{"compound": "BC8 Si", "system": "-0.5% (111) biaxial strain", "lab value": "unstrained Si (Ia-3): volume = 18.26 Å³/atom (diffraction)", "method": "MS1", "volume per atom [A^3/atom]": 18.1}
{"compound": "zinc-blende CdSe", "space_group": "F-43m", "system": "+1.5% uniaxial strain along [110]", "method": "bond-order (force field)", "softest optical mode frequency at q = 0 (negative if unstable) [cm⁻¹]": 224.8}
{"compound": "InGaAlP3", "space_group": "Cm", "method": "GGA-PBEsol", "bulk modulus [GPa]": 79}
{"compound": "ordered Pb2CdSe2.5Te0.5", "space_group": "P-3m1, #164", "system": "+1.5% (0001) biaxial strain, out-of-plane dimension fixed", "method": "r2SCAN+SOC", "strain energy [meV/atom]": 4.597, "mean in-plane normal stress in the tension-positive convention [GPa]": 1.698}
{"compound": "RuRh", "space_group": "Pmma, #51", "method": "optB88-vdW", "density of states within about 0.2 eV of the Fermi energy [states/eV per atom]": 1.201, "average electron speed at the Fermi level [10⁵ m/s]": 3.901}
{"compound": "wurtzite ZnO", "space_group": "P63mc", "system": "+1.6% biaxial strain in the (11-20) plane, other dimensions held", "method": "r²SCAN", "strain energy [meV/atom]": 5.993, "mean in-plane normal stress in the tension-positive convention [GPa]": 4.865}
{"compound": "Ti2TaAl", "space_group": "Fm-3m, #225", "method": "GGA-PBEsol", "volume per atom [A^3/atom]": 16.3}
{"compound": "LaZn4Pd", "space_group": "F-43m", "method": "r²SCAN", "crystal density [g cm⁻³]": 7.978, "average nearest-neighbor distance [Å]": 2.777, "lattice parameter a [Å]": 7.501, "average Zn-site bond length (6 nearest neighbors) [Å]": 2.652}
{"compound": "VO2", "space_group": "P63mc, #186", "lab value": "VO2 (P21/c): formation enthalpy = -713 kJ/mol, or -2.46 eV/atom (298 K)", "method": "rVV10", "formation enthalpy [eV per atom]": -2.34}
{"compound": "Cd6Te5Se", "space_group": "P31m", "method": "r²SCAN", "volume per atom [A^3/atom]": 34.1}
{"compound": "ordered Sc0.4In0.2Al0.4N", "space_group": "R-3m, #166", "method": "GGA-PBEsol", "remark": "without LO-TO splitting", "highest optical phonon frequency at Γ [cm⁻¹]": 709}
{"compound": "Y2C", "space_group": "Cmcm", "lab value": "Y2C (R-3m): volume = 22.71 Å³/atom (diffraction)", "method": "SOGGA", "volume per atom [A^3/atom]": 22.6}
{"compound": "SrBiO3", "space_group": "R-3, #148", "method": "r²SCAN", "calculated electronic band gap [eV]": 0.86}
{"compound": "CaMnCl6", "space_group": "C2, #5", "method": "LDA", "remark": "doubtful: it includes the strain energy of another functional's geometry", "formation enthalpy [eV per atom]": -1.71}
{"compound": "Y3NO3", "space_group": "R-3m, #166", "method": "GGA-PBEsol", "remark": "without LO-TO splitting", "highest optical phonon frequency at Γ [cm⁻¹]": 646}
{"compound": "ordered Ga0.5Al0.5As0.25Sb0.75", "space_group": "P3m1, #156", "system": "-1% (11-20) biaxial strain", "method": "GGA-PBEsol", "density of states within about 0.2 eV of the Fermi energy [states/eV per atom]": 0.035, "strain energy [meV/atom]": 1.941, "mean in-plane normal stress in the tension-positive convention [GPa]": -1.147}
{"compound": "ZrTiCu", "space_group": "P4/mmm, #123", "method": "HSE", "C33 [GPa]": 159.9, "C44 [GPa]": 71.88, "Poisson's ratio (Hill)": 0.293, "speed of sound (longitudinal, polycrystalline) [km/s]": 5.480, "S-wave velocity of the polycrystalline material [km/s]": 2.965, "elastic Debye temperature θ_D [K]": 380.3}
{"compound": "Ge7C", "space_group": "Amm2", "system": "-0.8% biaxial strain in the (001) plane", "method": "r²SCAN", "softest optical mode frequency at q = 0 (negative if unstable) [cm⁻¹]": 60.46}
{"compound": "Rb2YScSe4", "space_group": "P2/m, #10", "method": "AM05", "remark": "doubtful", "CBM effective mass [mₑ]": 0.64}
{"compound": "CaTiPt2In", "space_group": "I-4m2, #119", "method": "r2SCAN+SOC", "remark": "doubtful: it includes the strain energy of another functional's geometry", "formation enthalpy [eV per atom]": -0.81}
{"compound": "MoVSi2", "space_group": "P2/m", "system": "on the lattice of TiVSi2", "method": "r²SCAN", "calculated electronic band gap [eV]": 0.00}
{"compound": "AlB5P5As", "space_group": "Pm, #6", "system": "+1% strain applied along the [010] axis", "method": "GFN1-xTB (tight binding)", "volume per atom [A^3/atom]": 13.7}
{"compound": "NS2O", "space_group": "P-1", "system": "at 4 GPa", "method": "rVV10", "remark": "without LO-TO splitting", "highest optical phonon frequency at Γ [cm⁻¹]": 1098}
{"compound": "YTa2Ni2", "space_group": "I4/mmm, #139", "method": "PBEsol+DMFT", "largest local d moment surviving at long times in the paramagnet [μB]": 0.079, "largest instantaneous d-shell magnetic moment [μB]": 1.061, "mass enhancement m*/m": 1.101}